Computed values

Formula	Symmetry	System	Method	Remark	Calculated band gap [eV]	measured
La5Ta2O12	C2/m, monoclinic	-	r²SCAN+D3(BJ)-ATM	doubtful: a missing or small moment may come from starting with too little spin, or none	0.00	-
CdBe2S2Se	C222	-	GGA-PBEsol	-	1.47	-
SiGe	P63mc	+1% biaxial strain in the (10-10) plane	PBE0-1/3	-	1.96	Si0.5Ge0.5 (alloy, amorphous): optical gap 1.45 eV (film, hydrogenated a-Si,Ge:H, about 50 at.% Ge, glow discharge, Tauc plot)
Al3BN2P2	P-4m2, tetragonal	at 8 GPa	r²SCAN	-	0.58	-
Sn2GePb7	R3m, rhombohedral	-	HISS+SOC	-	0.00	-
MgYZnGa	F-43m, cubic	using the MgYAuGa cell parameters	HSE06	-	0.00	-
LiIn2SbS2	I-4m2, tetragonal	using the LiIn2AsS2 cell parameters	GAM	doubtful: the gap is so narrow that the bands may be crossed or inverted	0.04	-
RbNaMgCl4	I4mm, tetragonal	-	DD-r²SCANH	-	8.09	-
Mg4S2SeTe	Cm	-	HSE06	-	2.88	-
CsNaIn2Si2	P4mm	-	HSE06	-	0.00	-
Sn5SiO12	Cm	-	HSE06	-	3.25	-
CrB-type niobium monoboride	-	-	r²SCAN	-	0.00	band gap 0 eV (a metal, no gap)